Formula & Symmetry & Method & Result & measured \\
\hline
LiBaP & P6$_3$/mmc & r2SCANh & calculated least direct gap 1.84 eV; density 3.79 g/cm³ & - \\
Ag2BaO2 & I41/amd & DFT-PBE & calculated least direct gap 1.82 eV & - \\
CsCaPS4 & P21 & DFT-PBE & calculated least direct gap 2.82 eV & - \\
TlLaS$_2$ & R-3m & HSEsol & calculated least direct gap 3.10 eV; density 5.97 g/cm³; energy above competing phases 13 meV/atom & - \\
LaOS & Cmce & DFT-HSE06 & calculated least direct gap 3.05 eV & - \\
α-Fe2O3 & R-3c & PBE+U & calculated least direct gap 1.91 eV & smallest direct gap 2.58 eV (corundum, photoelectrochemical spectral response) \\
BaCoF$_6$ & R-3m & DFT-r2SCAN & calculated least direct gap 0.96 eV & - \\
NaBaSb & P6$_3$/mmc & DFT-HSE06 & calculated least direct gap 1.18 eV & - \\
Na$_2$FeTeO$_6$ & P2$_1$/c & DFT-r2SCAN & calculated least direct gap 0.39 eV & - \\
Na6(SO4)2S & Fm-3m & r2SCAN+rVV10 & calculated least direct gap 3.36 eV & - \\
Pb$_3$Te$_2$Se & Imm2 & DFT-HSE06 & calculated least direct gap 0.95 eV & - \\
CdI2 & R3m & DFT-HSE06 & calculated least direct gap 3.39 eV & CdI2 (P63mc): smallest direct gap 3.8 eV (at an unstated temperature, by optical reflectivity, on a single crystal) \\